monoclinic CdAg₂SiS₃Te (Cm, #8) | PBEsol (remark: doubtful) | static ε_r: 11.2
monoclinic Hg₂Cd₄S₃TeSe₂ (Cm, #8), -3.6% biaxial strain in the (001) plane | r2SCAN | wavenumber of the lowest-lying optical phonon at the Brillouin zone centre (negative if imaginary): 15.25 1/cm
monoclinic Ag₃Sb₁₁ (Cm, #8) | PET-OMat-S (machine-learned potential) | wavenumber of the lowest-lying optical phonon at the Brillouin zone centre (negative if imaginary): 20.42 1/cm
hexagonal Au₂Ba (P6/mmm, #191) | HSEsol (remark: without LO-TO splitting) | top zone-centre optical mode: 108 1/cm
BTeF (R3m) | r²SCAN+rVV10 | conduction-band effective mass: 0.34 m₀
GaAl4PSb4 (R3m) | r2SCAN | wavenumber of the lowest-lying optical phonon at the Brillouin zone centre (negative if imaginary): 39.25 1/cm
tetragonal NiAuFe (I4mm, #107) | r2SCAN | wavenumber of the lowest-lying optical phonon at the Brillouin zone centre (negative if imaginary): 104.3 1/cm
In2Ga2STe3 (P3m1) | HSE06+D3(BJ) | ΔH_f: -0.44 eV per atom
rhombohedral WNb₃O₈ (R3m, #160) | rVV10 | B_0: 97 GPa
Pt4ZnCuAl2 (Cmmm) | vdW-DF-cx | D(E) averaged from about 0.2 eV below to about 0.2 eV above E_F: 0.209 states/eV per atom
triclinic SnTeSe (P1, #1) | rVV10 | ΔH_f: -0.19 eV per atom
monoclinic Zn₃CdS₃Te (Cm, #8), +3% uniaxial strain along [100], other dimensions held | r2SCAN | calculated band gap: 0.56 eV
ZrSSe (P3m1), +3% biaxial strain in the (0001) plane | HSE12s | calculated band gap: 1.51 eV; vs observed: ZrSSe (P-3m1): band gap = 1.46 eV (single crystal, n-type, approximate)
rhombohedral AlGa₂In₂As₅ (R3m, #160) | r2SCAN (remark: without LO-TO splitting) | top zone-centre optical mode: 365 1/cm
Be2CdZn2S5 (R3m), at 8 GPa | r2SCAN | wavenumber of the lowest-lying optical phonon at the Brillouin zone centre (negative if imaginary): 35.93 1/cm | average high-frequency dielectric constant: 5.414 | n_∞ (orientational average): 2.327 | n_e − n_o: 0.088
cubic Fe₃VSe₄ (P4̄3m, #215) | PET-OMat-S (machine-learned potential) | mean atomic volume: 21.6 Å^3/atom
rhombohedral Bi₂Pt₂Pd (R3̄m, #166) | r²SCAN+SOC | D(E) averaged from about 0.2 eV below to about 0.2 eV above E_F: 0.445 states/eV per atom
monoclinic CuRhTi (C2/c, #15) | HSE06 | wavenumber of the lowest-lying optical phonon at the Brillouin zone centre (negative if imaginary): 65.49 1/cm
hexagonal ZrHfCSe (P6̄m2, #187) | LDA | D(E) averaged from about 0.2 eV below to about 0.2 eV above E_F: 0.174 states/eV per atom
monoclinic Zr₂GeSi₂ (C2/c, #15) | r2SCAN | average distance from the Ge site to its 4 nearest neighbors: 2.669 Å
rhombohedral GaVF₆ (R3̄, #148), +2.25% biaxial strain in the (0001) plane | LDA (remark: doubtful: it relaxed to a cell whose proportions differ from the given one's by over 8%; without LO-TO splitting) | top zone-centre optical mode: 619 1/cm
rhombohedral CdPbNa₂Cl₆ (R3, #146) | PBEsol | static ε_r: 10.3
rhombohedral Cd₃MgGe₈ (R3̄m, #166) | PBEsol | ΔH_f: 0.13 eV per atom
tetragonal Cu₄Ti₃ (I4/mmm, #139), +1% uniaxial strain along [001], other dimensions held | MACE-MPA-0 (machine-learned potential) | wavenumber of the lowest-lying optical phonon at the Brillouin zone centre (negative if imaginary): 105.1 1/cm
tetragonal Ni₈W (I4/mmm, #139) | MACE-MPA-0 (machine-learned potential) | B_0: 211 GPa
trigonal WNbSi₂C₄ (P3m1, #156) | PBEsol | C33: 466.0 GPa | C44: 15.40 GPa | Poisson's ratio (Hill): 0.382
rhombohedral InAg₂NaCl₆ (R3, #146) | N12 (remark: doubtful) | harmonic mean of the directional hole effective masses: 2.717 m₀
tetragonal CuPt₂W (P4/mmm, #123), -0.75% biaxial strain in the (100) plane | HISS+SOC | calculated band gap: 0.00 eV
tetragonal AlGa₂NP₂ (I4̄m2, #119) | PBEsol | calculated direct gap E_g,dir: 0.611 eV
orthorhombic Al₅NbTi₂ (Pmmm, #47) | HSE12s | D(E) averaged from about 0.2 eV below to about 0.2 eV above E_F: 0.281 states/eV per atom
tetragonal SrTiO3 (I4/mcm), +2% uniaxial strain along [100] | PBEsol0 | calculated direct gap E_g,dir: 3.950 eV; vs observed: unstrained SrTiO3 (I4/mcm): band gap = 3.2 eV (single crystal, 4.2 K, spectroscopic ellipsometry)
cubic Li₃SeO₄F (P4̄3m, #215) | TASK (remark: doubtful) | harmonic mean of the directional hole effective masses: 4.159 m₀